Task: estimate the DFT-r2SCAN result for Mg8 Si1 Te1 (space group P4mm).
Answer: volume per atom 22.4 Å³ per atom

Q: What does DFT-r2SCAN give for Ga3 Ti2 V3 (space group I4/m)?
A: The volume per atom is 15.0 Å³ per atom.

Q: What does DFT-r2SCAN give for Cu3 K2 Na1 P2 (space group R-3m)?
A: The volume per atom is 22.3 Å³ per atom.

Task: estimate the DFT-r2SCAN result for As1 Li1 Sb1 Y1 (space group P4/nmm).
Answer: volume per atom 21.9 Å³ per atom

Q: What does r²SCAN+rVV10 give for Al6 H4 Li5 (space group P-3m1)?
A: The volume per atom is 11.8 Å³ per atom.

Task: estimate the DFT-HSE06 result for chalcopyrite magnesium silicon nitride.
Answer: volume per atom 10.5 Å³ per atom

Q: What does r²SCAN+rVV10 give for Cl1 Nb1 O4 (space group P21/m)?
A: The volume per atom is 14.5 Å³ per atom.

Task: estimate the DFT-r2SCAN result for LaNi2Si (space group R-3m).
Answer: volume per atom 17.4 Å³ per atom
Experiment gives it a volume of 17.63 Å³/atom (293 K, diffraction).

Q: What does r²SCAN+rVV10 give for I1 Se1 Y1 (space group Pmmn)?
A: The volume per atom is 35.1 Å³ per atom.

Task: estimate the r²SCAN+rVV10 result for Sb4 Sr1 (space group Im-3m).
Answer: volume per atom 35.1 Å³ per atom

Task: estimate the r²SCAN+rVV10 result for hexagonal molybdenum ditelluride.
Answer: volume per atom 25.7 Å³ per atom
When it is measured, the volume is 24.96 Å³/atom (diffraction).

Q: What does r²SCAN+rVV10 give for Nb1 Rb1 S3 (space group Cmc21)?
A: The volume per atom is 25.8 Å³ per atom.